Simulation summary

formula & symmetry & method & result & expt. \\
\hline
TaNa₂CsP₈ & P4/nnc & DFT-HSE06 & calculated E_gap 2.50 eV & - \\
BiCu3S3 & P212121 & DFT-r2SCAN & enthalpy of formation -0.29 eV per atom & formation enthalpy = -210 kJ/mol, or -0.311 eV per atom (at 298 K, by electromotive force measurements) \\